DFT results

crystal	symmetry	system	functional	remark	result	experimental value
MgCd2HgTe4	P2/m	-	r2SCAN	without LO-TO splitting	highest phonon wavenumber at q = 0 (without LO–TO splitting) 187 1/cm	-
LiYSTe	P3m1	-	MACE-MPA-0 (machine-learned potential)	-	average volume per atom 27.4 Å³ per atom	-
AlB2N3	I-4m2	under 3 GPa	PBEsol0	-	theoretical Eg (direct) 5.660 eV	-
Y3InN	Pm-3m	-	r2SCAN	-	mean density of states in a window of roughly ±0.2 eV centred on EF 0.396 states/eV per atom; polarization-averaged intraband plasma energy 3.150 eV; ρ0λ averaged over transport directions 22.83 10⁻¹⁶ Ω m²	-
Ca2AuAs	R3m	-	mTASK	-	harmonic mean of the directional hole effective masses 0.950 m_e	-
Hf2Mo	I4/mmm	-	r2SCAN+rVV10	-	formation energy 0.00 eV per atom	-
CsRbPb2Cl6	Pmn21	-	PBEsol	-	density ρ 4.466 g cm⁻³; average nearest-neighbor distance ⟨dNN⟩ 2.931 angstrom; lattice parameter a 4.395 angstrom; lattice constant b 9.043 angstrom; unit-cell edge length c 15.82 angstrom; average Cl-site bond length (first coordination sphere) 2.896 angstrom	-
VW	Fd-3m	+1.5% (111) biaxial strain	r2SCAN	-	lattice parameter a 6.182 angstrom; density ρ 13.21 g cm⁻³; average nearest-neighbor distance ⟨dNN⟩ 2.613 angstrom; minimum first-shell coordination distance d_min of W 2.620 angstrom; distance from tungsten to the furthest atom in its first coordination sphere 2.696 angstrom; εzz (z normal to the (111) plane) -1.683 %	-
silver tetraiodocadmate	P-42m	-	PBEsol	-	bulk modulus 16 GPa	-
TaPtGa	F-43m	-	PET-OMAD-S (machine-learned potential)	-	formation energy -0.57 eV per atom	-
CaSF6	C2	-	HSE06+BSE	-	binding energy of the lowest Q = 0 exciton 2.358 eV; energy of the first bright exciton 4.416 eV; 589 nm refractive index with excitonic contributions included 1.600	-
H8PNF2	F-43m	-	AM05	doubtful: it includes the strain energy of another functional's geometry	energy relative to the composition-weighted average of H4NF and H4PF in their P-43m forms 25.09 meV per atom	-
Th3P4-type trizirconium tetranitride	-	+2% (001) biaxial strain	Hartree-Fock	-	average volume per atom 12.0 Å³ per atom	unstrained Zr3N4 (I-43d): volume 10.94 Å³/atom (diffraction)
Ag2CuSbSe4	I-4	-	r2SCAN	-	formation energy -0.19 eV per atom	-
Ga4N3P	Cm	-	r2SCAN	without LO-TO splitting	highest phonon wavenumber at q = 0 (without LO–TO splitting) 603 1/cm	-
Ti3Cu3SiGe2	P-62m	-	HSE06	-	formation energy -0.46 eV per atom	-
ZrCuIn	F-43m	-	PBEsol	-	average volume per atom 19.4 Å³ per atom	-
distrontium copper trioxide	Immm	-	PBEsol	-	minimum optical phonon frequency ω_min at the Γ point (imaginary modes negative) 119.1 1/cm	-
SrPt2B2N	I4/mmm	under 5 GPa	r2SCAN	-	mean density of states in a window of roughly ±0.2 eV centred on EF 0.234 states/eV per atom	-
MgY2N	P63/mmc	-	HSE06	-	mean density of states in a window of roughly ±0.2 eV centred on EF 0.856 states/eV per atom	-
MgLiTe2	Amm2	-	LDA	-	formation energy -0.65 eV per atom	-
SrLaNO	R3m	-	PBEsol	-	direction-averaged n(0) 2.479	-
NbCo2Sn	Fm-3m	-	MACE-MPA-0 (machine-learned potential)	without LO-TO splitting	highest phonon wavenumber at q = 0 (without LO–TO splitting) 208 1/cm	-
CaAgGa3	I-4m2	-	HSE06	-	theoretical band gap Eg 0.00 eV	-
ordered Sr0.5Ca0.5O	P4/mmm	-	MN12-SX	-	theoretical band gap Eg 4.91 eV	-
SrGe4Se5	Immm	-	PET-MAD-S 1.6 (machine-learned potential)	-	average volume per atom 24.4 Å³ per atom	-
TlInCl3	R3	-	PET-OMAD-S (machine-learned potential)	-	average volume per atom 31.0 Å³ per atom	-
TiNb2C2	Immm	-	HSEsol+SOC	-	average volume per atom 12.5 Å³ per atom	-
CsGeSb	P3m1	-	PBEsol	-	average volume per atom 34.6 Å³ per atom	-
Ti2SSeTe2	P3m1	-	HSE06	-	mean density of states in a window of roughly ±0.2 eV centred on EF 0.294 states/eV per atom	-
TaNbMo2P4	Amm2	-	optB88-vdW	-	mean density of states in a window of roughly ±0.2 eV centred on EF 0.488 states/eV per atom	-
VMo	Pm-3m	-	HSE06	-	formation energy -0.15 eV per atom	-